With HSE03, we obtain for O on a lattice site (O_C) in a sheet of carbon (substitution level 1/32) a valence band maximum below the vacuum level of 4.17 eV.

With PBE+D3, we obtain for a 2D sheet of 2H-tin disulfide (3 ML) a valence band maximum below the vacuum level of 6.89 eV. Experiment gives SnS2 (P-3m1) an ionisation energy of 6.44 eV (single crystal, 300 K, slight surface contamination, possible band bending, XPS).

With SCAN, we obtain for the β-lithium gallate (100) surface (thickness t = 8.1 Å) a valence band maximum below the vacuum level of 5.94 eV.

With DFT-PBE, we obtain for the AlGaO3 (11-20) surface [R3c, rhombohedral] (thickness t = 9.9 Å) a valence band maximum below the vacuum level of 7.06 eV.

Calculations on the (001) surface of rutile HfO2 [P42/mnm] (4.8 Å film) with vdW-DF-C09 yield a valence band maximum below the vacuum level of 4.56 eV.

With DFT (r2SCAN), we obtain for a (110)-oriented slab of silicon disulfide (t ≈ 14 Å, outermost S atoms replaced with Te) a valence band maximum below the vacuum level of 6.05 eV.

With HSE06@PBE, we obtain for the (110) surface of Cs2SiF6 [Fm-3m] (12.5 Å film) a valence band maximum below the vacuum level of 9.53 eV.

Calculations on the TiGeO4 (010) surface [Cmmm, orthorhombic] (thickness t = 9.6 Å) with LDA+U yield a valence band maximum below the vacuum level of 7.58 eV.

Calculations on the Al2GaPAs2 (11-20) surface [P3m1, trigonal] (thickness t = 7.9 Å) with DFT (r2SCAN) yield a valence band maximum below the vacuum level of 5.63 eV.

Calculations on a 2D sheet of ordered Sb2Te0.5S2.5 with PBEsol+D3(BJ) (remark: doubtful) yield a valence band maximum below the vacuum level of 5.02 eV.

Calculations on the ordered In0.5Sc0.5N (010) surface [Cm, monoclinic] (thickness t = 3.5 Å) with r2SCAN+D3(BJ)-ATM yield a valence band maximum below the vacuum level of 4.42 eV.

Calculations on the Ga2AlInP4 (010) surface [Cm, monoclinic] (thickness t = 5.9 Å) with PBE+D3(BJ) yield a valence band maximum below the vacuum level of 5.64 eV.

With DFT (r2SCAN), we obtain for the (11-20) surface of delafossite LaCuO2 [R-3m] (3.9 Å film) a valence band maximum below the vacuum level of 4.20 eV.

Calculations on a 2D sheet of ReMoNbS6 [Cm, monoclinic] (2 ML) with PBE+D3(BJ) (remark: doubtful) yield a valence band maximum below the vacuum level of 5.25 eV.

With DFT-PBE, we obtain for the Al2NP (11-20) surface [R3m, rhombohedral] (thickness t = 6.9 Å) a valence band maximum below the vacuum level of 5.38 eV.

Calculations on a sheet of Sb2Te3 [R-3m] (3 layers) with vdW-DF-cx yield a valence band maximum below the vacuum level of 4.61 eV.

Calculations on the alpha-cadmium sulfate (100) surface (thickness t = 9.8 Å) with r2SCANh+D4 yield a valence band maximum below the vacuum level of 8.61 eV.

Calculations on the (110) surface of pyrite-type ZnSe2 [Pa-3] (6.7 Å film) with DFT-PBE yield a valence band maximum below the vacuum level of 5.08 eV.

Calculations on the (001) surface of carobbiite (potassium fluoride) (thickness t = 8.1 Å) with TPSS yield a valence band maximum below the vacuum level of 5.99 eV. In experiments on KF (Fm-3m), the ionisation energy is 10.44 eV (photoelectric threshold).

With hybrid DFT (HSE06), we obtain for the gallium phosphate (100) surface [I-4, tetragonal] (thickness t = 9.9 Å) a valence band maximum below the vacuum level of 9.76 eV.

Calculations on a 2D sheet of ordered InSe0.5S0.5 with DFT (r2SCAN) (remark: doubtful) yield a valence band maximum below the vacuum level of 6.51 eV.

Calculations on the hexagonal cadmium telluride (11-20) surface (thickness t = 14.0 Å) with revPBE+D3(BJ) yield a valence band maximum below the vacuum level of 4.91 eV. Experiment gives CdTe (phase not stated) an ionisation energy of 5.78 eV (photothreshold).

With DFT-PBE, we obtain for a (001) film of GeO2 (about 9 Å thick, with S for the outermost O) a valence band maximum below the vacuum level of 6.94 eV.

Calculations on the ordered AlAs0.5Sb0.5 (11-20) surface [R3m, rhombohedral] (thickness t = 6.3 Å) with DFT-PBE yield a valence band maximum below the vacuum level of 5.07 eV.

With PBE+D3(BJ), we obtain for a sheet of GaSe a valence band maximum below the vacuum level of 5.83 eV.

With DFT-PBEsol, we obtain for the (010) surface of Sn2SiGe3 [Cm] (6.3 Å film, hydrogen-capped) a valence band maximum below the vacuum level of 4.68 eV.

Calculations on the w-aluminum nitride (10-10) surface (thickness t = 5.4 Å) with DFT-PBEsol yield a valence band maximum below the vacuum level of 5.73 eV. Experiment gives AlN (P63mc) an ionisation energy of 9.5 eV (air-exposed epitaxial film, unchanged after sputter and anneal, synchrotron ARUPS).

Calculations on the ordered Ge0.25Si0.75 (100) surface [Pmn21, orthorhombic] (H-capped slab of thickness 5.9 Å) with SCAN yield a valence band maximum below the vacuum level of 5.34 eV.

Calculations on the (10-10) surface of wurtzite ZnO [P63mc] (11.2 Å film) with HSE06@PBE yield a valence band maximum below the vacuum level of 7.31 eV. Measurements on it find an ionisation energy of 8 eV ((10-10) face).

With DFT (LDA), we obtain for the baddeleyite titanium dioxide (001) surface (thickness t = 10.0 Å) a valence band maximum below the vacuum level of 7.94 eV. Measurements on TiO2 (P42/mnm) find an ionisation energy of 7.57 eV (single crystal, (001) face, UPS work function plus XPS valence-band edge).

Calculations on a 2D sheet of PtHfS4 [P2/m, monoclinic] (3 ML) with optB88-vdW (remark: doubtful: the cells may differ in a second way, such as a distortion that only some of them made, so their differences needn't come from the stated change) yield a valence band maximum below the vacuum level of 6.31 eV.

With DFT (r2SCAN), we obtain for a 2D sheet of Sn4MgGeO6 (remark: doubtful) a valence band maximum below the vacuum level of 5.61 eV.